According to DFT-r2SCAN, Ti5Al2C3 (R-3m) has a unit cell dimension a of 3.067 Å and a lattice constant c of 48.49 Å. As measured, Ti5Al2C3 (R-3m) has a = 3.064, c = 48.23 Å (powder, X-ray diffraction).
According to DFT-PBEsol, a (100)-oriented orthorhombic ordered GaP0.4As0.6 surface (#44) (film 5.9 angstroms in thickness) has a CBM depth below vacuum of 4.95 eV.
According to DFT-HSE06, a (11-20) thin film of PdTe (thickness: approx. 10 Å) (remark: doubtful: this k-mesh is coarse for a metal) has a WF of 4.90 eV.
According to DFT (LDA), rhombohedral SnBiSbTe4 (#160) has a V/N of 32.0 Å3/atom.
At the LDA (VWN) level, Zn substituting for Al in B2 CoAl (Pm-3m) (6.25% Zn) shows a density of states within about 0.4 eV of the Fermi energy of 0.449 states/eV per atom.
According to DFT-PBE, monoclinic Ca6AuMg (#12) has a heat of formation of -0.17 eV per atom.
At the DFT-PBEsol level, a (11-20)-oriented rhombohedral Ag surface (#166) (film 5.7 angstroms in thickness) shows a WF of 4.25 eV. As measured, Ag (fcc, Fm-3m) has a work function of 4.31 eV (thermionic).
According to PBE+D3(BJ), the (11-20) surface of Al3PAs2 (P3m1) (8.0 Å film) has a calculated minimum direct band gap of 1.421 eV.
According to DFT-PBEsol, rhombohedral PdAu2Cu3Sn6 (#146) (remark: doubtful) has an enthalpy of mixing ΔH_mix from the R3 end members AuCuSn2 and PdCuSn2 of -10.65 meV per atom.
At the HSE06@PBE level, a two-dimensional structure of rhombohedral GaTe (#160) (thickness of 2 layers) shows a calculated E_gap of 1.38 eV. In the lab, GaTe (C2/m) shows a band gap of 1.67 eV (nanostructure, 4 layers, room-temperature photoluminescence peak).
At the PBE+D3(BJ) level, a (11-20)-oriented trigonal ordered Sn0.5Si0.5C surface (#156) (film 8.4 angstroms in thickness) shows a CBM depth below vacuum of 4.33 eV.
At the DFT-r2SCAN level, trigonal AuCuSn2 (#156) shows a heat of formation of -0.08 eV per atom.
At the DFT-PBE level, a (110)-oriented cubic CoCuAl surface (#216) (film 7.7 angstroms in thickness) (remark: doubtful: it includes the strain energy of another functional's geometry) shows a specific surface energy of 0.51 J/m².
According to DFT-PBEsol, Pt substituting for Co in CoNiAl2 (P4/mmm) (12.5% Pt) has a density of states within about 0.4 eV of the Fermi energy of 0.545 states/eV per atom.
At the DFT-PBEsol level, trigonal ordered W0.5Mo0.5N (#164) shows a density of states within about 0.2 eV of the Fermi energy of 0.434 states/eV per atom and a ⟨vF⟩ of 7.478 10⁵ m/s.
According to DFT-r2SCAN, monoclinic InAl2AsBi2 (#8) has a heat of formation of -0.16 eV per atom.
At the HSE06+D3(BJ)-ATM level, a (100)-oriented tetragonal LaAgOS surface (#129) (film 16.4 angstroms in thickness) shows a calculated minimum direct band gap of 2.040 eV.
According to DFT-PBE, a (101)-oriented CuAu-type NiPt surface (film 17.4 angstroms in thickness) has a magnetic moment of 0.56 μB per atom.
According to DFT-r2SCAN, ScAlO3 (R3c) has a heat of formation of -3.54 eV per atom.
At the HSEsol level, the (100) surface of HfSiSe (P4/nmm) (7.2 Å film) shows a CBM depth below vacuum of 4.62 eV.
According to DFT-r2SCAN, a (11-20)-oriented hexagonal HfMoN2 surface (#187) (film 7.2 angstroms in thickness) (remark: doubtful) has a density of states within about 0.2 eV of the Fermi energy of 0.329 states/eV per atom.
At the DFT-PBE level, SiCO4 (C2221) shows an electron effective mass m* of 0.64 m_e.
At the DFT-HSE06 level, a tin substitutional on arsenic (Sn_As) in rhombohedral InGaAsSb (#160) (14.3% Sn doping) shows a calculated energy gap between occupied and unoccupied states of 0.000 eV, a total magnetic moment per cell of 3 μ_B and a max. atomic spin moment ms of 0.189 μ_B.
At the DFT-PBEsol level, a (0001)-oriented ilmenite-type MnNiO3 surface (film 18.2 angstroms in thickness) (remark: not the ground state) shows a WF of 5.07 eV.
According to DFT-PBE, trigonal Rb2LiAu3 (#164) has a directionally averaged hole effective mass (harmonic mean) of 0.615 m_e, an isotropic shear modulus μ (Hill approximation) of 7.99 GPa, a Young's modulus (Voigt–Reuss–Hill average) of 20.61 GPa, a maximum zone-centre phonon frequency ω_max of the modelled cell of 307.7 1/cm, a Poisson's ratio (Voigt–Reuss–Hill average) of 0.291 and a polycrystalline longitudinal sound velocity of 2.073 km s⁻¹.
According to DFT-r2SCAN, hexagonal LaCl3 (#176) has a unit cell dimension a of 7.531 Å, a lattice constant c of 4.372 Å, a ρ_calc of 3.792 g cm⁻³, a mean nearest-neighbour distance of 2.953 Å and a closest atom–atom distance of 2.953 Å. In the lab, LaCl3 (P63/m) shows a = 7.48, c = 4.38 Å (Y(OH)3 type) and a density of 3.86 g/cm³ (single crystal).
At the DFT-PBE level, a (010)-oriented monoclinic InAl4P3As2 surface (#8) (film 6.0 angstroms in thickness) shows an ionization energy of 5.43 eV.
According to DFT-PBEsol, InSc3O6 (R3) has a calculated E_gap of 3.95 eV.
At the MACE-MPA-0 (machine-learned potential) level, orthorhombic PtNiCu2 (#25) shows a lowest zone-center optical phonon frequency (negative if imaginary) of 96.46 1/cm.
According to DFT-PBEsol, a (11-20)-oriented trigonal Ge2SiC surface (#156) (film 5.3 angstroms in thickness) has a specific surface energy of 0.98 J/m².
At the MACE-MPA-0 (machine-learned potential) level, a neutral magnesium vacancy (V_Mg) in rhombohedral ordered Mg0.2Zn0.8O (#166) (40-atom supercell, referenced to the pure elements) shows a defect formation energy of 5.52 eV.
According to DFT-PBE, a (110)-oriented cubic VNiSi surface (#216) (film 3.9 angstroms in thickness) has a mean nearest-neighbour distance of 2.272 Å, a film thickness t from the outermost nuclear positions of 1.956 Å and a closest atom–atom distance of 2.230 Å.